| Crystal | Symmetry | Case | Theory | Remark | Volume [Å³/atom] | experiment |
|---|---|---|---|---|---|---|
| orthorhombic TiNiSi | Pnma | at 6 GPa | PBEsol | - | 12 | TiNiSi (Pnma) at ambient pressure: volume = 13.19 Å³/atom (diffraction) |
| MgSnCTe | R3m, #160 | - | PBEsol | - | 24 | - |
| HfTi$_{3}$Si$_{4}$ | Pmmm, #47 | - | r²SCAN+D3(BJ) | - | 15 | - |
| InGa$_{2}$AlAs$_{4}$ | P$\bar{4}$m2, #115 | uniaxial strain ε = -3.6% along [100] | GFN1-xTB (tight binding) | - | 24 | - |
| SbFeNAs | R3m | - | LDA | doubtful | 15 | - |
| PdAuAl$_{4}$ | R$\bar{3}$m, #166 | 7.5 GPa | PBE | - | 17 | - |
| Li8Eu7Sn10 | Cmmm | - | PBE+U | - | 27 | - |
| Li2NbBiO6 | R3 | +2% biaxial strain in the (0001) plane | CHGNet 0.3.0 (machine-learned potential) | - | 13 | - |
| AlB3N4 | Imm2 | - | r²SCAN+D3(BJ) | - | 10 | - |
| TaSbO$_{5}$ | Cmcm, #63 | 6 GPa | PET-MAD-S 1.6 (machine-learned potential) | - | 17 | - |
| AuNi$_{2}$Sn | P$\bar{6}$m2, #187 | - | PW91 | - | 17 | - |
| HfSiO$_{4}$ | P$\bar{6}$m2, #187 | biaxial ε$_{∥}$ = +1%, (10$\bar{1}$0) plane | r²SCAN+D3(BJ)-ATM | - | 23 | unstrained HfSiO4 (I41/amd): volume = 10.73 Å³/atom (diffraction) |
| MgCdZnTe$_{3}$ | P3m1, #156 | biaxial ε$_{∥}$ = +1%, (0001) plane | PBE | - | 34 | - |
| Au$_{4}$InBi | P$\bar{6}$m2, #187 | - | PBEsol | - | 20 | - |
| PbBiScTe$_{4}$ | I$\bar{4}$m2, #119 | - | PET-MAD-S 1.6 (machine-learned potential) | - | 35 | - |
| RuFe$_{3}$N | C2, #5 | - | PBE | - | 11 | - |